| crystal | space group | measured | method | lattice thermal conductivity along the a axis at 300 K from the Boltzmann transport equation with r2SCAN [W/mK] | BTE-calculated b-direction phonon thermal conductivity κph at 300 K in r2SCAN [W/mK] | lattice contribution to the c-axis thermal conductivity at 300 K from Boltzmann transport theory at the r2SCAN level [W/mK] | cutoff MFP giving half of the total lattice thermal conductivity at 300 K by the BTE with the r2SCAN meta-GGA [nm] | r2SCAN-BTE orientationally averaged lattice thermal conductivity at 300 K in the isotopically pure limit [W/mK] | proportion of heat-carrying phonon scattering due to four-phonon interactions in an r2SCAN BTE calculation at 300 K [%] |
|---|---|---|---|---|---|---|---|---|---|
| SnSe2 | Fd-3m | SnSe2 (P-3m1): thermal conductivity = 6.9 W/(m K) (single crystal, in the basal plane, 300 K, laser flash), thermal conductivity = 0.9 W/(m K) (single crystal, along c, 300 K, laser flash) | r²SCAN | 3.68 | 3.68 | 3.68 | 62.4 | 3.75 | 4.5 |
| HgZn2Te3 | Cc | - | r²SCAN | 1.84 | 1.62 | 1.86 | 116.3 | 1.80 | 21.7 |
| Sr2LuBiO6 | P21/c | - | r²SCAN | 3.79 | 3.69 | 3.83 | 38.2 | 3.81 | 9.6 |
| pyrite-type MgSe2 | - | - | r²SCAN | 6.42 | 6.42 | 6.42 | 38.0 | 6.84 | 8.9 |